{"compound": "ordered In0.5Al0.5Se", "space_group": "I4/mcm", "method": "DFT-HSE06", "D(E) averaged from about 0.4 eV below to about 0.4 eV above E_F [states/eV per atom]": 0.094, "isotropic shear modulus μ (Hill approximation) [GPa]": 23.07, "E_VRH [GPa]": 55.51, "elastic constant C11 [GPa]": 58.20, "elastic constant C12 [GPa]": 20.10, "elastic constant C13 [GPa]": 9.06}
{"compound": "ZrPt6Al", "space_group": "P4/mmm", "method": "EAM (force field)", "lowest ω_opt(Γ) (< 0 if imaginary) [cm^-1]": 55.21}
{"compound": "Si7C", "space_group": "Amm2", "method": "HSEsol", "volume [Å3/atom]": 17}
{"compound": "AlGaLu3N5", "space_group": "I4mm", "system": "cell parameters taken from Sc3GaAlN5", "method": "DFT-PBEsol", "lowest ω_opt(Γ) (< 0 if imaginary) [cm^-1]": -29.96}
{"compound": "BaMg6Al2", "space_group": "P4/mmm", "method": "DFT-r2SCAN", "volume [Å3/atom]": 25}
{"compound": "Tl2SbBi", "space_group": "I-42d", "method": "PET-OMAD-S (machine-learned potential)", "compression modulus [GPa]": 34}
{"compound": "chalcopyrite MgSiAs2", "system": "-2% (110) biaxial strain", "method": "sX-LDA", "calculated minimum direct energy gap [eV]": 1.378, "observed": "unstrained MgSiAs2 (I-42d): band gap 1.83 eV"}
{"compound": "Ag2CaSiS4", "space_group": "I222", "method": "optB88-vdW", "orientationally averaged effective hole mass (harmonic average) [m0]": 0.395}
{"compound": "ordered KNa0.5Li0.5Te0.75Se0.25", "space_group": "Fmm2", "method": "DFT-r2SCAN", "conduction-band effective mass [m0]": 0.26}
{"compound": "WCaRaBaO6", "space_group": "F-43m", "method": "DFT-PBEsol", "static k value": 35}
{"compound": "Al2InNP2", "space_group": "Imm2", "method": "PET-OMat-S (machine-learned potential)", "θ_D^el [K]": 460.4}
{"compound": "SiC", "space_group": "P42/mnm", "method": "GW (G0W0 from r2SCAN)", "calculated E_gap [eV]": 3.1, "observed": "SiC (4H, P63mc): band gap 3.3 eV (indirect)"}